## HgTiO3 [R3c]
r2SCAN meta-GGA results
volume per atom: 11.5 A^3/atom

## SrB2O4 [C2/c]
r2SCAN+rVV10 results
computed bandgap: 5.63 eV

## RbFeBr3 (rubidium iron bromide) [Pm-3m]
HSE06 hybrid DFT results
magnetic moment: 0.00 μB/atom

## Tl2BaF8 (thallium barium fluoride) [C2/m]
HSE06 hybrid DFT results
computed bandgap: 4.19 eV

## Ca-Au-Zn compound CaAuZn [Pnma]
DFT (PBE) results
crystal density: 7.69 g/cc
energy relative to the most stable decomposition products: -39 meV per atom
cohesive energy: 2.65 eV per atom
electronic DOS g(E_F): 0.54 per eV per atom

## La-Au-Al compound LaAu2Al2 [I4/mmm]
r2SCAN meta-GGA results
formation enthalpy: -0.83 eV per atom

## K2Eu2OTe2 [I4/mmm]
r2SCAN+rVV10 results
volume per atom: 30.6 A^3/atom

## Mn5N2 (manganese nitride) [I4/mmm]
r2SCAN meta-GGA results
magnetic moment: 0.47 μB/atom

## AgAuCl4 [P21/c]
DD-r2SCANH with spin-orbit coupling results
energy by which the lowest direct gap exceeds the band gap with the DD-r2SCANH functional: 0.15 eV

## Si(O2)2 [I41/amd]
r2SCAN meta-GGA results
crystal density: 2.22 g/cc
energy relative to the most stable decomposition products: 723 meV per atom
cohesive energy: 4.31 eV per atom

## FeNi2Si2 (iron nickel silicide) [P-3m1]
r2SCAN meta-GGA results
largest site-resolved magnetic moment: 2.21 μ_B
magnetization: 0.00 T
abs(P(E_F)): 0.0 %
energy of the lowest non-ferromagnetic order relative to the ferromagnetic state: -41.5 meV per magnetic atom

## Mn2NiPd [I4/mmm]
DFT (PBE) results
volume per atom: 13.2 A^3/atom

## Ta2VC2 (tantalum vanadium carbide) [R-3m]
r2SCAN+rVV10 results
magnetic moment: 0.00 μB/atom

## La3Ti2N5I2 [I4/mmm]
r2SCANh results
computed bandgap: 2.06 eV

## Ca-Zn compound CaZn2 [Imma]
r2SCAN meta-GGA results
formation enthalpy: -0.32 eV per atom
lab value: formation enthalpy = -22.5 kcal/mol, or -0.325 eV/atom (298 K)

## V3HC2O2 [P-3m1]
DFT (PBE) results
K_0: 252 GPa

## V2CoB6 [P6/mmm]
r2SCAN meta-GGA results
formation enthalpy: -0.45 eV per atom

## Cs2VO3 (cesium vanadium oxide) [Cmcm]
r2SCAN+U+rVV10 results
remark: the magnetic order is undecided
largest site-resolved magnetic moment: 0.75 μ_B
magnetization: 0.10 T
energy of the lowest non-ferromagnetic order relative to the ferromagnetic state: 0.0 meV per magnetic atom

## Zn2Sc2(CN2)5 [P-1]
DFT (PBE) results
volume per atom: 12.8 A^3/atom

## Sr-Cu compound SrCu6 [P-31m]
r2SCAN meta-GGA results
magnetic moment: 0.00 μB/atom

## KAgBi2S4 (potassium silver bismuth sulfide) [Cmc21]
r2SCAN+D3 results
volume per atom: 25.8 A^3/atom

## GdTaGe (gadolinium tantalum germanide) [P4/nmm]
r2SCAN meta-GGA results
volume per atom: 21.4 A^3/atom

## Li2SiN2 [Pna21]
r2SCAN meta-GGA results
volume per atom: 9.0 A^3/atom

## La2RuI2 [P-3m1]
DFT (PBE) results
formation enthalpy: -0.89 eV per atom

## KSi2N3 [C2/c]
HSE06 hybrid DFT results
computed bandgap: 5.18 eV

## Ba3Au2O6 (barium gold oxide) [C2/m], spin-unpolarized
r2SCAN+rVV10 results
crystal density: 7.78 g/cc
cohesive energy: 4.73 eV per atom

## Ti-Ta compound TiTa [Pm-3m]
DFT (PBE) results
K_0: 148 GPa

## TlMnO3 (thallium manganese oxide) [C2/m]
r2SCAN+U results
largest site-resolved magnetic moment: 2.74 μ_B
magnetization: 0.00 T
energy of the lowest non-ferromagnetic order relative to the ferromagnetic state: -8 meV per magnetic atom

## wurtzite MnO [P63mc]
r2SCAN+rVV10 results
computed direct band gap: 0.60 eV

## LaMnO3 [P21/c], transition: Curie
r2SCAN+U linear response results
mean-field Curie temperature from linear-response theory: 747 K
linear-response Curie–Weiss temperature Θ_CW: 746 K
energy width of the spin-wave dispersion from a linear-response (LR) calculation: 186 meV
linear-response spin-wave stiffness constant: 262 meV Å²
lab value: LaMnO3 (Pnma): Curie-Weiss temperature = 40 K

## magnesium ferrite (MgFe2O4) [Fd-3m]
r2SCAN+U results
volume per atom: 10.8 A^3/atom
lab value: volume = 10.43 Å³/atom (diffraction)

## Cs2HfTe3 (cesium hafnium telluride) [Cmcm]
DFT (PBE) results
computed direct band gap: 1.00 eV